| Formula | Space group | Case | Functional | Remark | Result | measured |
|---|---|---|---|---|---|---|
| scheelite-type CaMoO4(001) slab | - | 8.5 Å thick film | HSE06@PBE | - | computed minimum direct band gap 5.242 eV | bulk CaMoO4 (I41/a): band gap 4.76 eV (single crystal, optical absorption edge) |
| Au2 In1 Tm2(100) slab | P4/mbm | 3.9 Å thick film | DFT (LDA) | - | density of states N(E) averaged over approximately E_F ± 0.2 eV 7.241 states/eV per atom; spin polarization near the Fermi level -90.56 %; highest spin magnetic moment among all atomic sites 1.191 Bohr magnetons | - |
| S4 Se2 Sn3 | C2/m | - | DFT (LDA) | - | E_f -0.4 eV/atom | - |
| TaB2 | P-3m1 | Y substituting for Ta, 1 in 18 | DFT-HSE06 | doubtful: it includes the strain energy of another functional's geometry | energy of substitution -0.2 eV | - |
| Cd4ZnO5 | R3m | - | MACE-MPA-0 (machine-learned potential) | without LO-TO splitting | top zone-centre optical mode 504 cm-1 | - |
| Cl6 Mn2 Pb1(11-20) slab | P-31m | 9.7 Å thick film | r2SCAN+rVV10 | doubtful: the result may have an error that comes from the set-up or the analysis | highest spin magnetic moment among all atomic sites 4.561 Bohr magnetons | - |
| rock-salt NbC | Fm-3m | - | EV93 | - | density of states N(E) averaged over approximately E_F ± 0.4 eV 0.375 states/eV per atom | - |
| Al1 C1 Zr2 | R-3m | neutral vacant aluminum site (Va_Al), relative to the pure elements, supercell of 28 atoms | PET-OMAD-S (machine-learned potential) | - | formation enthalpy 2.0 eV | - |
| Bi1 I6 In2 Na1 | R3 | bromine atom occupying an iodine lattice site (Br_I) (site 1 of 2), 4.17% Br doping | DFT-HSE06 | - | computed maximum gap around the Fermi energy 2.554 eV; computed energy of the lowest unoccupied state relative to the highest occupied state 2.554 eV | - |
| ZrTa2AlC2 | P63/mmc | Hf substituting for Zr, 1 in 8 | MS0 | doubtful: it includes the strain energy of another functional's geometry | energy of substitution -0.1 eV | - |
| ferroelectric LiNbO3 | - | ruthenium atom occupying a niobium lattice site (Ru_Nb), 1 of 8 replaced | DFT-r2SCAN | - | lattice constant a 5.125 angstrom; cell parameter along the c axis 13.82 angstrom; ⟨d_NN⟩ (dopant site, 6-fold coordination) 1.963 angstrom; ΔV/V (per-atom volumes) -0.952 % | - |
| Hf1 S8 Zr3 | R-3m | - | SevenNet-l3i5+D3(BJ) (machine-learned potential) | - | volume 22 Å³ per atom | - |
| In2Ga4P3As3 | P1 | Cd substituting for In (next to 2 As and 2 P), 1 in 4 | r2SCAN+SOC | doubtful: it includes the strain energy of another functional's geometry | energy of substitution 0.8 eV | - |
| Cu3 Ni2 Y2(100) slab | C2/m | 8.8 Å thick film | r2SCAN+rVV10 | - | density of states N(E) averaged over approximately E_F ± 0.2 eV 0.548 states/eV per atom | - |
| Al8 Ni1 Sc2 | P4/mmm | - | DFT-r2SCAN | - | lattice constant a 4.111 angstrom; cell parameter along the c axis 10.68 angstrom | - |
| Ga4 In1 P5(11-20) slab | R3m | 5.9 Å thick film | DFT-r2SCAN | - | valence band maximum below the vacuum level 5.6 eV | - |
| Al2 In1 N3 | R3 | - | DFT-r2SCAN | - | computed maximum gap around the Fermi energy 2.415 eV; computed energy of the lowest unoccupied state relative to the highest occupied state 2.415 eV | - |
| In3 La2 Te6 Y1 | C2/m | - | DFT-r2SCAN | - | hole eff. mass (directional harmonic avg.) 0.210 m0 | - |
| Ag1 Rh2 Sr6(11-20) slab | P-31m | 14.7 Å thick film | DFT-HSE06 | - | WF 2.4 eV | - |
| YPtAg | Cmcm | (010) surface, 4.8 Å film | rev-vdW-DF2 | - | WF 2.9 eV | - |
| La1 Mn4 Si4 Y1 | P4/mmm | neutral manganese on the silicon site (Mn_Si) (5-fold site), supercell of 30 atoms | DFT-r2SCAN | doubtful | average outward breathing displacement of the defect's nearest neighbours 0.031 angstrom; largest displacement of a host atom 0.050 angstrom | - |
| Eu1 K1 S4 Si1 | P2_1/m | neutral vacant silicon site (Va_Si), supercell of 28 atoms | HSE12 | - | total spin magnetic moment of the cell 24 Bohr magnetons; highest spin magnetic moment among all atomic sites 6.394 Bohr magnetons | - |
| Cs1 Cu2 F6 Rb1 | I422 | - | DFT-r2SCAN | - | density 4.978 g cm⁻³; mean distance to the closest neighbouring atom 2.099 angstrom; cell parameter along the c axis 7.840 angstrom; mean nearest-neighbour (NN) distance of cesium for a coordination number of 12 3.026 angstrom; mean nearest-neighbour (NN) distance of rubidium for a coordination number of 12 3.026 angstrom | - |
| Bi1 La1 Y1 | P4/nmm | - | r2SCAN+D3(BJ)+SOC | - | density of states N(E) averaged over approximately E_F ± 0.4 eV 0.887 states/eV per atom | - |
| Sr3CaS4 | P4/mmm | (110) surface, 8.8 Å film | DFT-r2SCAN | - | computed minimum direct band gap 3.009 eV | - |
| Ge2SbTeSe2 | Pm | - | rVV10 | - | computed bandgap 0.0 eV | - |
| Cu2Co2TiSnSe8 | C2/m | - | DFT-HSE06 | doubtful: the cell and its end members may not have kept one structure | ΔE_mix vs. Imma CuCoSnSe4 and Imma CuCoTiSe4 8.982 meV per atom | - |
| Br6 Cd1 Mn2 | P-31m | - | rVV10 | - | bulk modulus K 24 GPa | - |
| Al4 Sc1 Y3(110) slab | P4/mmm | 7.4 Å thick film | AM05 | - | density of states N(E) averaged over approximately E_F ± 0.2 eV 1.033 states/eV per atom | - |
| Ga1 In3 S1 Se3 | P1 | - | rev-vdW-DF2 | - | volume 28 Å³ per atom | - |
| Cu3 Sn1(10-10) slab | P6_3/mmc | 9.5 Å thick film | DFT-HSE06 | doubtful: the k-mesh, or the interpolation on it, may be too coarse | WF 4.3 eV | - |
| Au2 Cu4 Pd1 | P-4m2 | - | EAM (force field) | - | ΔE_mix vs. P4/mmm PdAu6 and P4/mmm PdCu6 -76.34 meV per atom | - |